La$_6$Ag$_5$Al, slab model of the (010) surface, ~8 Å slab cut parallel to the {110} planes of the cubic parent structure / PBEsol / calculated energy band gap: 0.0 eV
Cd$_4$Se$_2$STe (Cm) / HSE06@PBE / calculated energy band gap: 1.1 eV
MnNiF$_6$ (R-3), (11-20) surface plane, film 9.9 angstroms in thickness / HISS / calculated energy band gap: 0.8 eV
Na3Bi (P-3c1), (10-10) surface, 13.5 Å film / HSE06 / calculated energy band gap: 0.3 eV [experiment: Na3Bi (bilayer (two triple layers), (001) oriented, P63/mmc): band gap = 0.41 eV (few layers, film, 2 layers, 5 K, scanning tunnelling spectroscopy)]
palladium phosphide sulfide (PdPS) (P2$_1$3), (001) surface plane, film 11.6 angstroms in thickness / HSE06 / calculated energy band gap: 0.3 eV [experiment: bulk PdPS (Pbcn): band gap = 1.4 eV (single crystal, 300 to 450 K, thermal gap, twice the activation energy, resistivity vs temperature)]
Ni$_3$Sb$_2$As$_2$ (P2$_1$/c), (010) surface plane, film 15.9 angstroms in thickness / r2SCAN+rVV10 / calculated energy band gap: 0.0 eV
VRh$_5$, slab model of the (010) surface, t ≈ 11 Å, outermost Rh atoms replaced with Ir / PBEsol+DMFT / calculated energy band gap: 0.0 eV
Y3ScO6 (R-3) / HSE06 / calculated energy band gap: 6.2 eV
HfZrNb$_2$Si$_2$ (I4mm), (100) surface plane, film 7.6 angstroms in thickness / HSE06 / calculated energy band gap: 0.0 eV
Ti2ZnAl (P4/mmm), (110) surface, 9.9 Å film / PBEsol / calculated energy band gap: 0.0 eV
SrAgZnSi$_2$ (I-4m2), (100) surface plane, film 8.5 angstroms in thickness / OFR2 / calculated energy band gap: 0.0 eV
TiAlV2C4 (C2/m), (010) surface, 7.4 Å film / HSE06 / calculated energy band gap: 0.0 eV